{"formula": "ordered Hg0.75Zn0.25S", "sg": "Amm2", "xc": "Stillinger-Weber (force field)", "volume per atom [Å³ per atom]": 23.7}
{"formula": "VPd7", "sg": "I4/mmm", "case": "+1% biaxial strain in the (110) plane", "xc": "MEAM (force field)", "volume per atom [Å³ per atom]": 14.7}
{"formula": "rocksaline MgWN2", "xc": "MS2", "volume per atom [Å³ per atom]": 9.6}
{"formula": "L12 Fe3Pt", "sg": "Pm-3m", "case": "+1% biaxial strain in the (111) plane", "expt.": "unstrained Fe3Pt (Pm-3m): volume = 12.97 Å³/atom (diffraction)", "xc": "OFR2", "volume per atom [Å³ per atom]": 12.7}
{"formula": "InGa2TeSe2", "sg": "P3m1", "case": "at 1.5 GPa", "xc": "r2SCAN+D3(BJ)", "volume per atom [Å³ per atom]": 26.7}
{"formula": "Li2ThAs2", "sg": "P-3m1", "xc": "r2SCAN+SOC", "volume per atom [Å³ per atom]": 22.4}
{"formula": "Ta4N5", "sg": "I4/m", "xc": "r²SCAN", "volume per atom [Å³ per atom]": 11.2}
{"formula": "ZrTiCoSi2", "sg": "I-4m2", "xc": "GGA-PBEsol", "volume per atom [Å³ per atom]": 15.0}
{"formula": "Mg2GdAg", "sg": "I4/mmm", "xc": "HSE", "volume per atom [Å³ per atom]": 22.4}
{"formula": "SO3", "sg": "P-421c", "expt.": "SO3 (Pna21): volume = 14.34 Å³/atom (diffraction)", "xc": "r2SCAN+D3(BJ)", "volume per atom [Å³ per atom]": 13.0}
{"formula": "YScN2", "sg": "C2", "case": "-2% biaxial strain in the (010) plane", "xc": "MACE-MPA-0+D3(BJ) (machine-learned potential)", "volume per atom [Å³ per atom]": 12.5}
{"formula": "simple cubic barium bismuthate", "case": "at 4 GPa", "expt.": "BaBiO3 (C2/m) at ambient pressure: volume = 16.35 Å³/atom (diffraction)", "xc": "OFR2", "volume per atom [Å³ per atom]": 16.1}
{"formula": "W2ReSSe5", "sg": "Cm", "xc": "r2SCAN+D3(BJ)", "volume per atom [Å³ per atom]": 19.9}
{"formula": "CsLaS2", "sg": "R-3m", "case": "+1.6% biaxial strain in the (11-20) plane", "xc": "GGA-PBEsol", "volume per atom [Å³ per atom]": 32.2}
{"formula": "titanium orthosilicate", "sg": "Cmmm", "xc": "GGA-PBEsol", "volume per atom [Å³ per atom]": 9.1}
{"formula": "strontium molybdate", "sg": "I4_1/amd", "expt.": "SrMoO4 (I41/a): volume = 14.55 Å³/atom (diffraction)", "xc": "GGA-PBEsol", "volume per atom [Å³ per atom]": 16.6}
{"formula": "RbKCu2C4", "sg": "P-4m2", "xc": "rSCAN", "volume per atom [Å³ per atom]": 23.5}
{"formula": "LaY3Ag2", "sg": "P4/mmm", "case": "+3.6% uniaxial strain along [110]", "xc": "BEEF-vdW", "volume per atom [Å³ per atom]": 28.5}
{"formula": "TaAs2SbO10", "sg": "Fmm2", "case": "at 8 GPa", "xc": "MACE-MPA-0 (machine-learned potential)", "volume per atom [Å³ per atom]": 11.4}
{"formula": "NiAs-type vanadium monosulfide", "expt.": "volume = 14.21 Å³/atom (diffraction)", "xc": "GGA-PBEsol", "volume per atom [Å³ per atom]": 12.8}
{"formula": "calcium stannate", "sg": "P4/mbm", "expt.": "CaSnO3 (Pm-3m): volume = 10.97 Å³/atom (diffraction)", "xc": "GGA-PBEsol", "volume per atom [Å³ per atom]": 12.6}
{"formula": "C20H14F4O4", "sg": "P-1", "case": "at 2 GPa", "expt.": "C20H14F4O4 (P-1) at ambient pressure: volume = 10.13 Å³/atom (203 K, diffraction)", "xc": "HSE06+D3(BJ)", "volume per atom [Å³ per atom]": 8.9}
{"formula": "Hf2Ge", "sg": "I4/mcm", "case": "-3% uniaxial strain along [110]", "xc": "MACE-MPA-0 (machine-learned potential)", "volume per atom [Å³ per atom]": 19.1}
{"formula": "ThCr2Si2-type NpCo2Si2", "xc": "SevenNet-l3i5 (machine-learned potential)", "remark": "not the ground state", "volume per atom [Å³ per atom]": 14.2}
{"formula": "Cu3AsS4", "sg": "I-42m", "expt.": "Cu3AsS4 (Pmn21): volume = 18.37 Å³/atom (diffraction)", "xc": "GGA-PBEsol", "volume per atom [Å³ per atom]": 17.8}
{"formula": "Hf5N4", "sg": "I4/m", "case": "-1.2% biaxial strain in the (110) plane", "xc": "CHGNet 0.3.0 (machine-learned potential)", "volume per atom [Å³ per atom]": 12.8}
{"formula": "pyrite platinum pernitride", "case": "-0.5% biaxial strain in the (111) plane", "xc": "LDA", "volume per atom [Å³ per atom]": 9.0}
{"formula": "Ba2YInAg2S2Se4", "sg": "C2/m", "case": "-0.75% uniaxial strain along [100]", "xc": "MACE-MPA-0 (machine-learned potential)", "volume per atom [Å³ per atom]": 26.3}
{"formula": "InAl5P6", "sg": "C222", "xc": "r2SCAN+D3(BJ)", "volume per atom [Å³ per atom]": 21.0}
{"formula": "LaMnAl4", "sg": "Pmma", "xc": "r²SCAN", "volume per atom [Å³ per atom]": 18.8}
{"formula": "In5GaNAs5", "sg": "Cm", "case": "at 6 GPa", "xc": "GGA-PBEsol", "volume per atom [Å³ per atom]": 22.8}
{"formula": "Au3Cu2", "sg": "R-3m", "xc": "HSE", "volume per atom [Å³ per atom]": 15.6}